intermetallic Ti2MoPd in No. 123
functional: MACE-MPA-0 (machine-learned potential)
enthalpy of formation: -0.43 eV per atom

disodium hexafluorotitanate in No. 162
functional: DFT-PBEsol
GH: 24.31 GPa
VRH-averaged elastic modulus E: 61.63 GPa
second-order elastic constant C11: 69.78 GPa
second-order elastic constant C12: 25.49 GPa
second-order elastic constant C13: 33.05 GPa

intermetallic Au3Cu2In in No. 187
functional: PET-OMat-S (machine-learned potential)
enthalpy of formation: 0.07 eV per atom

TiSi3C4 in R3m
functional: OFR2
computed E_gap: 1.20 eV

SrCo2Ge2 in I4/mmm
functional: DFT-PBEsol
V/N: 16.9 Å3/atom

hcp copper in No. 194
functional: GFN1-xTB (tight binding)
V/N: 14.0 Å3/atom
lab value: Cu (Fm-3m): volume = 11.81 Å³/atom (diffraction)

A15 vanadium-gallium, +3% biaxial strain parallel to (001), zero out-of-plane strain
functional: DFT (LDA)
electronic DOS in a window of about ±0.2 eV centered on the Fermi energy: 1.712 states/eV per atom
strain energy: 24.90 meV per atom
⟨σ∥⟩ (tension positive): 10.04 GPa

BaMgAsBr in No. 129, -2% equibiaxial strain in (110)
functional: hybrid DFT (HSE06)
computed E_gap: 1.75 eV

KTlS3 (potassium thallium sulfide) in No. 36
functional: PBE0-1/3
computed E_gap: 2.72 eV

Co4AlIn2Ge (cobalt aluminum indium germanide) in No. 47
functional: rVV10
net spin moment: 0.24 Bohr magnetons per atom

Zr2Sn3S10 in P-3m1
functional: MACE-MPA-0+D3(BJ) (machine-learned potential)
enthalpy of formation: -0.99 eV per atom

intermetallic NbWAlCu in No. 25
functional: r²SCAN+SOC
V/N: 15.2 Å3/atom

SrNiZnGe2 (strontium nickel zinc germanide) in No. 107
functional: BEEF-vdW
V/N: 20.0 Å3/atom

cadmium carbodiimide in No. 122, -0.75% equibiaxial strain in (100)
functional: hybrid DFT (HSE06)
remark: without LO-TO splitting
top zone-centre optical mode: 2103 cm⁻¹

lithium iodide in No. 164, -0.5% [1-100] uniaxial strain
functional: HSE06+D3
average transverse strain: 0.137 %

α-tin(II) selenide in No. 62, -1.6% [100] uniaxial strain
functional: PBEsol0
computed E_gap: 1.58 eV
lab value: unstrained SnSe (orthorhombic, Pnma): band gap = 0.9 eV

Ag2Al2SSe3 in C2
functional: r²SCAN+D3(BJ)-ATM
remark: doubtful: it includes the strain energy of another functional's geometry
enthalpy of formation: -0.78 eV per atom

intermetallic W4Ni3 in No. 191
functional: DFT (r2SCAN)
density ρ: 16.12 g/cc
average nearest-neighbor distance: 2.472 Å
cell parameter a: 4.726 Å
cell parameter along the c axis: 4.854 Å
d_avg (W site to first-shell neighbours): 2.809 Å

Rb2ZrF4Cl2 in C2/m
functional: SevenNet-0 (machine-learned potential)
remark: without LO-TO splitting
top zone-centre optical mode: 535 cm⁻¹

BaLaCuS3 in Cmcm
functional: DFT-PBEsol
minimum optical phonon frequency ω_min at the Γ point (imaginary modes negative): 55.16 cm⁻¹
direction-averaged optical dielectric constant: 6.828
long-wavelength refractive index n∞ averaged over polarisation directions: 2.613

K2CaPbBr6 (potassium calcium lead bromide) in No. 146
functional: LC-ωPBE+SOC
computed E_gap: 8.65 eV

HfZrNi4Al2 in P-6m2
functional: DFT (r2SCAN)
density ρ: 8.085 g/cc
average nearest-neighbor distance: 2.500 Å
cell parameter a: 4.061 Å
cell parameter along the c axis: 8.029 Å
mean bond length between the Hf site and its 8 nearest neighbours: 2.684 Å

intermetallic Au8Sn in No. 139, constrained to the Pt8Sn lattice
functional: SOGGA
remark: doubtful
electronic DOS in a window of about ±0.2 eV centered on the Fermi energy: 0.268 states/eV per atom

Ti4ZnC2Sb in P-6m2
functional: DFT-PBEsol
second-order elastic constant C33: 235.4 GPa
second-order elastic constant C44: 74.81 GPa
polycrystalline Poisson's ratio ν (Hill average): 0.257
polycrystalline P-wave velocity: 6.401 km/s
transverse sound velocity vt of the polycrystalline aggregate: 3.661 km/s
θD from elastic constants: 502.8 K

intermetallic ScZr3 in No. 187
functional: r²SCAN+SOC
V/N: 23.7 Å3/atom

MgSc2Zr in P4/mmm
functional: DFT (r2SCAN)
electron-phonon resistivity at 300 K: 56.1 μΩ-cm

RuMo3CN in Imm2
functional: hybrid DFT (HSE06)
computed E_gap: 0.00 eV

In7PAs6 in No. 160, +2% strain along the [11-20] axis, no transverse cell relaxation
functional: HISS
computed E_gap: 0.75 eV

Sc2Ni2GeSi in P-6m2
functional: DFT (r2SCAN)
second-order elastic constant C44: 78.33 GPa
polycrystalline Poisson's ratio ν (Hill average): 0.257
polycrystalline P-wave velocity: 6.352 km/s
transverse sound velocity vt of the polycrystalline aggregate: 3.635 km/s
θD from elastic constants: 485.7 K

SrGeS2 in No. 166
functional: DFT (r2SCAN)
enthalpy of formation: -1.21 eV per atom

Y3Mg2In in P4/mmm
functional: DFT-PBEsol
incompressibility: 51 GPa

BaSrCaF6 (barium strontium calcium fluoride) in No. 44
functional: DD-RSH-CAM
computed lowest direct band-gap energy E_dir: 12.80 eV